MACE-MPA-0+D3(BJ) (machine-learned potential) gives trigonal TiSiC₂ in P3m1, No. 156 (+1% biaxial strain in the (0001) plane) an energy relative to the unstrained cell of 2.855 meV/atom and a mean in-plane stress, positive in tension of 3.838 GPa.
PET-OMat-S (machine-learned potential) predicts that orthorhombic MgSeO₄ in Cmcm, No. 63 has a volume of 12.8 Å³/atom.
DFT-PBE predicts that tetragonal AlRuBi₂O₆ in P4/mmm, No. 123 has a magnetic moment of 0.07 μB/atom.
r²SCAN+rVV10 gives trigonal NbHf₂O₆ in P3̄m1, No. 164 a density of states within about 0.2 eV of the Fermi level of 0.684 states/eV per atom.
In experiments on HgTe (F-43m), the density is 8.079 g/cm³ (single crystal, 290 K). DFT-PBEsol gives cinnabar HgTe a lattice constant a of 4.517 Å, a lattice constant c of 10.17 Å, a density of 9.104 g/cm³, a mean distance to the nearest neighbour of 2.743 Å and a shortest distance from Hg to another atom of 2.743 Å.
DFT (r2SCAN) gives monoclinic In₂GeSiO₇ in Cm, No. 8 (-1% biaxial strain in the (010) plane) a computed band gap of 3.21 eV.
In experiments on FeCaF5 (P21/c), a = 5.492, b = 10.076, c = 7.599 Å (single crystal, single-crystal X-ray diffraction, on the paper's own axes). PBE+U predicts that monoclinic FeCaF₅ in P2₁/c, No. 14 has a lattice constant a of 5.574 Å, a lattice constant b of 10.23 Å, a lattice constant c of 7.708 Å and a β of the conventional cell of 110.0 °.
DFT (LDA) predicts that monoclinic Ge₂Bi₂Te₅ in Cm, No. 8 (+1.6% biaxial strain in the (001) plane, other dimensions held) (remark: doubtful: the gap is so narrow that the bands may be crossed or inverted) has a computed smallest direct gap of 0.187 eV.
DFT-PBEsol predicts that rhombohedral ordered Sn₀.₂₅Ge₀.₆₂₅Si₀.₁₂₅ in R3m, No. 160 (-2% biaxial strain in the (0001) plane) has a lattice constant a of 4.034 Å, a lattice constant c of 41.71 Å, a density of 5.327 g/cm³, a mean distance to the nearest neighbour of 2.495 Å, a shortest distance from Sn to its first shell of neighbours of 2.577 Å and a longest distance from Sn to its first shell of neighbours of 2.715 Å.
rev-vdW-DF2 gives monoclinic Mo₃WSe₄Te₄ in Pm, No. 6 (+0.75% biaxial strain in the (001) plane) a computed smallest direct gap of 0.923 eV.
PBE+D3(BJ) gives orthorhombic ordered WSe₁.₅Te₀.₅ in Pmn2₁, No. 31 a computed band gap of 0.84 eV.
Measurements on unstrained SiC (phase not stated) find a static permittivity of 10 (300 K). DFT-PBEsol predicts that trigonal SiC in P3m1, No. 156 (+1% uniaxial strain along [0001]) has a static dielectric constant of 10.6.
PBE+U gives cubic Eu₄LiB₃N₆ in Im3̄m, No. 229 a formation energy of -1.24 eV/atom.
DFT-PBE gives monoclinic AgGaNiPd in Cm, No. 8 a volume of 14.8 Å³/atom.
PET-OMAD-S (machine-learned potential) predicts that orthorhombic MoPbO₅ in Amm2, No. 38 has a lowest optical phonon at the zone centre (negative if imaginary) of -281.3 cm⁻¹.
DFT (LDA) gives monoclinic Re₂W₂SSe₇ in Pm, No. 6 (+3.6% uniaxial strain along [100]) a computed band gap of 0.00 eV.